DFT results

Crystal & Space group & System & expt. & Functional & Remark & Result \\
\hline
scheelite-type calcium molybdate & - & biaxially strained by +1.6% in the (100) plane & - & DFT (PBEsol) & - & hole effective mass (harmonic mean over directions) 2.093 m₀; ΔE vs. the undeformed cell 2.243 meV/atom; direction-averaged in-plane stress σ$_{ip}$ (positive for tension) 2.002 GPa \\
Zn6S4SeTe & P3m1 & - & - & Stillinger-Weber (force field) & - & mean atomic volume 22.0 Å3/atom \\
La2Sc4Sb2S & Cm & on the lattice of La2Sc4As2S & - & r2SCAN meta-GGA & - & calculated band gap 0.00 eV \\
Fe4N3 & I4/mmm & spins alternating (110) planes & - & r2SCAN meta-GGA & doubtful: it includes the strain energy of another functional's geometry & relative energy vs. the run started from ferromagnetic order 101.8 meV per Fe atom \\
Pt2In & P63/mmc & - & - & optB88-vdW & - & DOS near E$_{F}$ (about ±0.2 eV) 0.292 states/eV per atom \\
CaIn$_{2}$CdCl$_{6}$ & R3 & - & - & r2SCAN meta-GGA & - & ΔH$_{f}$ -1.58 eV per atom \\
HfFeBC & P4/nmm & - & - & DFT-LDA & not the ground state; doubtful: it includes the strain energy of another functional's geometry & ΔH$_{f}$ -0.64 eV per atom \\
Pd$_{6}$AuCu & P4/mmm & - & - & HSE06 hybrid DFT & without LO-TO splitting & highest Γ-point phonon frequency 219 cm⁻¹ \\
Ba$_{2}$CoB$_{2}$O$_{6}$ & R-3m & biaxially strained by +3.6% in the (0001) plane & - & r2SCAN meta-GGA & - & a-axis length 5.559 Å; c lattice constant 15.97 Å; crystal density 5.261 g/cm^3; average nearest-neighbor distance ⟨d$_{NN}$⟩ 1.731 Å; smallest first-neighbour distance of boron 1.399 Å; longest B bond length in the first coordination shell 1.399 Å \\
Lu2AlSi2 & Immm & - & - & PET-OMat-S (machine-learned potential) & - & ΔH$_{f}$ -0.68 eV per atom \\
alpha-nitrogen & Pa-3 & at 1 gigapascals & N2 (Pa-3): optical gap = 8.5 eV (film, 6 K, VUV absorption) & HSE06+D3 & doubtful: the pseudopotential, basis or grid may have caused an error & calculated lowest direct bandgap 9.364 eV; hole effective mass (harmonic mean over directions) 7.751 m₀ \\
CoPd$_{5}$ & Cmmm & - & - & PBEsol+SOC & - & DOS near E$_{F}$ (about ±0.2 eV) 1.415 states/eV per atom; highest spin moment of any atom 2.094 Bohr magnetons; maximum absolute local orbital moment 0.123 Bohr magnetons \\
Ga$_{3}$AlBAs$_{5}$ & R3m & in the Ga$_{3}$AlBP$_{5}$ lattice & - & HSE06 hybrid DFT & - & calculated band gap 0.96 eV \\
α-tetrafluoromethane & - & at 0.5 gigapascals & CF4 (C2/c) at ambient pressure: volume = 13.28 Å³/atom (diffraction) & DFT-LDA & - & mean atomic volume 9.6 Å3/atom \\
SbAs5S3Se6 & Cm & +1.5% uniaxial strain along [100] & - & HSE06+D3(BJ) & - & calculated band gap 0.98 eV \\
W2Re3S6Se4 & Cm & at 4 GPa & - & r2SCAN+D3(BJ) & - & mean atomic volume 17.6 Å3/atom \\